Computed values

## FeCuBr<sub>2</sub>I<sub>2</sub> (space group P1), (010)-plane biaxial strain: -2%
SCAN0 results
calculated band gap: 2.91 eV

## Hg<sub>3</sub>CdS<sub>4</sub> (space group R3m)
DFT-HSE06 results
calculated band gap: 0.71 eV

## AlIn<sub>6</sub>PSb<sub>6</sub> (space group Imm2)
HISS results
calculated smallest direct gap: 0.593 eV

## Mn<sub>2</sub>MgC (space group R3m)
DFT-PBEsol results
density of states within about 0.2 eV of the Fermi level: 0.644 states/eV per atom
mean Fermi velocity: 2.006 10⁵ m/s
spin polarisation near the Fermi level: -3.89 %
shear modulus (Hill average): 72.62 GPa
Young's modulus (Hill average): 173.0 GPa
elastic constant C11: 183.8 GPa

## alpha-lithium nitride
DFT-HSE06 results
calculated band gap: 2.00 eV
expt.: band gap = 2.2 eV (300 K)

## ZnCdS<sub>2</sub> (space group P-4m2), (110)-plane biaxial strain: +0.8%
vdW-DF-cx results
energy relative to the unstrained cell: 0.556 meV/atom
mean in-plane stress, positive in tension: 0.461 GPa

## CAl<sub>4</sub>Cl<sub>6</sub>O (space group R3m)
mBEEF results
remark: doubtful
mean electron mass: 2.44 electron masses

## bromine (Br) (space group C2/m)
PET-OMat-S+D3(BJ) (machine-learned potential) results
volume: 33.1 Å³ per atom
expt.: Br (Cmce): volume = 32.57 Å³/atom (123 K, diffraction)

## Ni2Si (space group Pnma), +1% uniaxial strain along [010]
DFT-PBEsol results
density of states within about 0.4 eV of the Fermi level: 0.422 states/eV per atom
energy relative to the unstrained cell: 0.829 meV/atom
uniaxial stress, positive in tension: 2.456 GPa

## RbVN2 (space group Fd-3m)
DFT (LDA) results
energy of formation: -1.00 eV per atom

## GaCoFeRu (space group P4<sub>2</sub>/mmc)
HSE03 results
density of states within about 0.4 eV of the Fermi level: 0.339 states/eV per atom
spin polarisation near the Fermi level: -25.90 %
largest spin moment on one atom: 3.334 μB

## Au<sub>5</sub>Co<sub>4</sub> (space group I4/mmm)
EAM (force field) results
remark: doubtful: it relaxed to a cell whose proportions differ from the given one's by over 8%
elastic constant C44: 70.95 GPa
Poisson's ratio (Hill average): 0.383
longitudinal speed of sound in a polycrystal: 3.903 km/s
transverse speed of sound in a polycrystal: 1.702 km/s
elastic Debye temperature: 235.3 K

## ω-titanium, strained +1.2% in shear between [11-20] and [1-100]
DFT-PBEsol results
density of states within about 0.2 eV of the Fermi level: 0.998 states/eV per atom
mean Fermi velocity: 2.274 10⁵ m/s
energy relative to the unstrained cell: 0.436 meV/atom
shear stress: 0.694 GPa

## Al<sub>2</sub>CuIr (space group Cmme), at 6 GPa
DFT-r2SCAN results
lattice constant a: 5.025 Å
lattice constant b: 7.978 Å
lattice constant c: 5.150 Å
density: 9.965 g/cm³
mean distance to the nearest neighbour: 2.519 Å
shortest distance from Ir to its first shell of neighbours: 2.533 Å
expt.: Al2CuIr (Cmme): a = 5.065 Å (X-ray powder diffraction, on the paper's own axes)

## CuBaTe<sub>2</sub> (space group P4/nmm), (001)-plane biaxial strain: +1%
DFT-r2SCAN results
volume: 31.5 Å³ per atom

## VNiO<sub>4</sub> (space group P2/c)
PBEsol+DMFT results
largest lasting moment of a d shell in the paramagnet: 0.819 μB
largest instantaneous moment of a d shell: 1.402 μB
mass enhancement of the quasiparticles: 2.699

## Fe6GaIn (space group P4/mmm)
DFT-PBEsol results
net moment: 1.74 μB per atom

## Ni<sub>2</sub>PdPtFe<sub>4</sub> (space group Cmmm)
DFT (LDA) results
remark: without LO-TO splitting
top optical phonon: 277 cm⁻¹

## PtPdSe<sub>2</sub>O<sub>6</sub> (space group P-1), ε_[001] = -3%, uniaxial
DFT (LDA) results
hole mass (harmonic mean over directions): 1.924 m_e

## CdMgSe<sub>2</sub> (space group Cm)
DFT-r2SCAN results
volume: 27.5 Å³ per atom

## Hf2Co3NiSi4 (space group C222)
SevenNet-l3i5 (machine-learned potential) results
shear modulus (Hill average): 57.68 GPa
Young's modulus (Hill average): 157.5 GPa
Poisson's ratio (Hill average): 0.366
longitudinal speed of sound in a polycrystal: 5.594 km/s
transverse speed of sound in a polycrystal: 2.575 km/s
elastic Debye temperature: 363.2 K

## InNi<sub>5</sub>As (space group P4/mmm)
DFT-HSE06 results
density of states within about 0.2 eV of the Fermi level: 0.118 states/eV per atom

## yttrium sesquicarbide (Y<sub>2</sub>C<sub>3</sub>) (space group I-43d)
vdW-DF3-opt1 results
calculated band gap: 0.00 eV
expt.: band gap = 0 eV (Pu2C3 type, a metal, no gap)

## IrMgCsCl<sub>6</sub> (space group P312)
DFT-r2SCAN results
remark: doubtful
mean electron mass: 5.09 electron masses